At the PBEsol level, InGa₂Al₂Sb₅ (No. 160) shows a lattice constant a of 4.395 Å, a lattice constant c of 53.76 Å, a density of 5.080 g/cm³, a mean distance to the nearest neighbour of 2.668 Å and a shortest distance between two atoms of 2.640 Å.

At the PBE level, WMoCuAl₅ (No. 123) shows a lattice constant a of 3.789 Å and a lattice constant c of 8.252 Å.

At the r2SCAN+D3(BJ) level, Mo₃WS₄Se₄ (No. 160) shows a lattice constant a of 6.475 Å and a lattice constant c of 18.91 Å.

According to r2SCAN+D3(BJ), As substituting for Se (3-fold site) in orthorhombic Sb2Se3 (Pnma) (1 in 24) has a lattice constant a of 12.13 Å, a lattice constant b of 3.973 Å, a lattice constant c of 11.44 Å, a mean distance from the doped site to its 3 nearest neighbours of 2.695 Å and a change in volume per atom of -0.465 %.

At the r2SCAN level, Al substituting for Cd in CdZnTe2 (R3m) (14.3% Al) shows a lattice constant a of 4.453 Å, a lattice constant c of 22.18 Å, a mean distance from the doped site to its 4 nearest neighbours of 2.654 Å and a change in volume per atom of -0.297 %.

According to r2SCAN, YScInN₃ (No. 156) has a lattice constant a of 3.340 Å and a lattice constant c of 8.019 Å.

In experiments on MoFe2B4 (Immm), a = 2.987, b = 3.097, c = 12.75 Å (single crystal, 293 K, single-crystal X-ray diffraction, on the paper's own axes). According to PBEsol, MoFe₂B₄ (No. 71) has a lattice constant a of 2.963 Å, a lattice constant b of 3.069 Å, a lattice constant c of 12.52 Å, a density of 7.316 g/cm³, a mean distance to the nearest neighbour of 1.934 Å and a shortest distance between two atoms of 1.780 Å.

According to PBE, Al substituting for Sn in SnGeSTe (R3m) (1 in 7) has a lattice constant a of 4.153 Å, a lattice constant c of 21.29 Å, a mean distance from the doped site to its 3 nearest neighbours of 2.375 Å and a change in volume per atom of -1.702 %.

According to PBEsol, Pb substituting for Al (next to 4 Pt) in Pt3CuAl8 (Cmmm) (1 in 16) has a lattice constant a of 8.377 Å, a lattice constant b of 11.84 Å, a lattice constant c of 4.188 Å, a mean distance from the doped site to its 4 nearest neighbours of 2.666 Å and a change in volume per atom of 2.848 %.

At the PBE level, TiNiSi4 (R-3m) shows a lattice constant a of 3.672 Å and a lattice constant c of 22.91 Å.

According to PBEsol, Cd_Cu in delafossite CuYO₂ (No. 166) (doped with 14.3% cadmium) has a lattice constant a of 3.488 Å, a lattice constant c of 17.29 Å, a mean distance from the doped site to its 2 nearest neighbours of 2.197 Å and a change in volume per atom of 0.821 %.

According to r2SCAN, Hf_Zr (8-fold site) in Zr₃TiO₈ (No. 121) (1 out of 12) has a lattice constant a of 5.042 Å, a lattice constant c of 10.45 Å, a mean distance from the doped site to its 8 nearest neighbours of 2.185 Å and a change in volume per atom of -0.272 %.